First-principles data

tetragonal Ca2FeNbO6 (P4/mmm)
functional: DFT-PBEsol
magnetic moment: 0.25 μB/atom

monoclinic Mn2Cu3 (C2/m), (001) biaxial strain, ε = +1%
functional: DFT (LDA)
magnetic moment: 1.25 μB/atom

CrSBr (Pmmn), -0.8% uniaxial strain along [001]
functional: LDA (VWN)
magnetic moment: 1.00 μB/atom
observed: unstrained CrSBr (orthorhombic layered van der Waals, Pmmn): saturation moment per atom 0.9167 μB (single crystal, in a saturating field, magnetization)

cubic TiWCo4 (F-43m)
functional: DFT-PBE
magnetic moment: 0.19 μB/atom

tetragonal Fe3PtNi (P4mm), ε_[001] = +1.6%, uniaxial
functional: DFT-PBEsol
remark: doubtful
magnetic moment: 1.80 μB/atom

orthorhombic TiHf2VO8 (Pmmm), fixed TiHf2NbO8 cell
functional: DFT (r2SCAN)
magnetic moment: 0.08 μB/atom

orthorhombic Co3Pd (Imm2), ferromagnetic (100) sheets with alternating magnetization
functional: LDA (VWN)
magnetic moment: 0.00 μB/atom

hexagonal W3VS8 (P-6m2), (0001) biaxial strain, ε = -0.75%
functional: DFT (LDA)
remark: doubtful: the run may have ended in a false, metastable or unconverged electronic or spin state
magnetic moment: 0.01 μB/atom